## Rb2KCu3As2 (space group R-3m)
HSE12 results
calculated E$_g$ (direct): 2.330 eV
median ħω of optical transitions: 4.525 eV

## HfGa2F8 (space group C2/m)
GW (G0W0 from r2SCAN) results
calculated E$_g$ (direct): 7.323 eV

## Hg$_3$Be$_5$S$_7$Se (space group P3m1)
hybrid DFT (HSE06) results
calculated E$_g$ (direct): 1.329 eV
hole effective mass (harmonic mean over directions): 0.702 m_0

## cesium potassium indium fluoride (CsKIn$_2$F$_6$) (space group R3)
GLLB-SC results
calculated E$_g$ (direct): 5.209 eV

## BaBe2CdB2O6F2 (space group P-3), on the lattice of BaBe2ZnB2O6F2
hybrid DFT (HSE06) results
calculated E$_g$ (direct): 6.917 eV

## Ir$_2$BiAsS$_2$ (space group P2$_1$)
DFT (r2SCAN) results
calculated E$_g$ (direct): 1.516 eV

## CsInZnF6 (space group P312)
hybrid DFT (HSE06) results
calculated E$_g$ (direct): 6.755 eV

## C$_{12}$H$_6$Se$_6$ (space group C2/c), at a pressure of 6 GPa
HSE06+D3(BJ) results
remark: doubtful: the cell isn't fully relaxed
calculated E$_g$ (direct): 1.362 eV

## Cs2NaRhF6 (space group Fm-3m)
hybrid DFT (HSE06) results
calculated E$_g$ (direct): 4.439 eV

## SiSb$_4$Te$_7$ (space group P$\bar{3}$m1), under biaxial strain of -2.4% in the (0001) plane
HSE12s results
calculated E$_g$ (direct): 0.422 eV

## C$_4$H$_5$NO$_4$S (space group P$\bar{1}$), biaxially strained by +2% in the (100) plane, cell otherwise fixed
HSE06+D3(BJ) results
calculated E$_g$ (direct): 4.965 eV

## anti-ReO3 Cu$_3$N
hybrid DFT (HSE06) results
calculated E$_g$ (direct): 1.639 eV
measured: Cu3N (Pm-3m): smallest direct gap 2.21 eV (film, deposited in pure N2 at 3.5 Pa, Tauc plot)

## CH4N2Se (space group P-421m), +1% biaxial strain in the (001) plane
HSE06+D3 results
calculated E$_g$ (direct): 4.730 eV
hole effective mass (harmonic mean over directions): 2.295 m_0

## strontium zirconium oxide (Sr$_2$Zr$_3$O$_8$) (space group C2/m)
hybrid DFT (HSE06) results
calculated E$_g$ (direct): 5.769 eV

## C$_5$H$_5$NO (space group P4$_1$2$_1$2)
DFT (LDA) results
calculated E$_g$ (direct): 3.179 eV

## indium oxide (In$_2$O$_3$) (space group C2/m)
PBEsol+D3(BJ) results
calculated E$_g$ (direct): 0.638 eV
measured: In2O3 (Ia-3): optical gap 3.7 eV (roughly, the onset of strong absorption, above a weak onset, at an unstated temperature)